GGA-PBE predicts that half-Heusler CdCuSb has a volume of 22 Å³ per atom.
PET-OMAD-S (machine-learned potential) gives Ca₄Cu₂PbBi in #166 a volume of 25 Å³ per atom.
r²SCAN gives ZnSiCl6 in P3 a volume of 22 Å³ per atom.
PBE+D3(BJ) gives Hf₃S₅Se in #156 a volume of 22 Å³ per atom.
MACE-MPA-0+D3(BJ) (machine-learned potential) gives Mg₂ZrGeO₆ in #25 a volume of 13 Å³ per atom.
PET-OMAD-S (machine-learned potential) predicts that ordered Zr₀.₈Hf₀.₂O₂ in #71 (external pressure of 12 GPa) has a volume of 10 Å³ per atom.
PET-MAD-S 1.6 (machine-learned potential) gives ZnAlGaSe₄ in #82 a volume of 24 Å³ per atom.
PBE+D3(BJ) predicts that NaLiHgTe₂ in #115 has a volume of 30 Å³ per atom.
DFT-LDA predicts that InAl₂ in #139 (external pressure of 12 GPa) has a volume of 16 Å³ per atom.
DFT-LDA predicts that rock salt SnS in #225 has a volume of 23 Å³ per atom. Experiment gives SnS (Fm-3m) a volume of 24.39 Å³/atom (diffraction).
DFT-LDA gives Cd₂Mn₃O₈ in #12 a volume of 11 Å³ per atom. Experiment gives it a volume of 11.22 Å³/atom (diffraction).
PET-OMAD-S+D3(BJ) (machine-learned potential) predicts that kesterite Cu₂ZnSnSe₄ in #82 (biaxially strained by +1.5% in the (001) plane) has a volume of 22 Å³ per atom. Experimentally, unstrained Cu2ZnSnSe4 (I-42m) has a volume of 22.93 Å³/atom (diffraction).
GGA-PBEsol predicts that ordered Sn₀.₁₂₅Si₀.₃₇₅Ge₀.₅ in #215 has a volume of 23 Å³ per atom.
GGA-PBE predicts that CoSi2 in P-3m1 (at 4 GPa) has a volume of 12 Å³ per atom. In experiments on CoSi2 (Fm-3m) at ambient pressure, the volume is 12.87 Å³/atom (diffraction).
rigid-ion Morse (force field) gives Si₂GeO₆ in #5 (+0.75% uniaxial deformation along [100]) a volume of 14 Å³ per atom.
r²SCAN predicts that SbFeO₃ in #160 (+1.5% uniaxial deformation along [0001]) has a volume of 13 Å³ per atom.
LDA+SOC gives rock salt ScP a volume of 18 Å³ per atom. In the lab, ScP (Fm-3m) shows a volume of 18.74 Å³/atom (diffraction).
r²SCAN predicts that PbSnSTe in #123 has a volume of 30 Å³ per atom.
r²SCAN gives In₄P₂NSb in #160 (biaxially strained by +1% in the (0001) plane) a volume of 25 Å³ per atom.
GGA-PBEsol predicts that RuAl2 in I4/mmm (-1% uniaxial strain along [100]) has a volume of 14 Å³ per atom.
GGA-PBEsol gives Zr₄Ta₃N₇ in #12 a volume of 11 Å³ per atom.
PET-MAD-S 1.6 (machine-learned potential) predicts that Ba2ZrSnO6 in P4/mmm has a volume of 14 Å³ per atom.
PET-OMat-S (machine-learned potential) predicts that RuFe₃Si₄ in #146 (biaxially strained by -0.5% in the (0001) plane) has a volume of 12 Å³ per atom.
PET-OMat-S (machine-learned potential) gives LaVO₃ in #221 a volume of 12 Å³ per atom. In experiments on it, the volume is 11.96 Å³/atom (diffraction).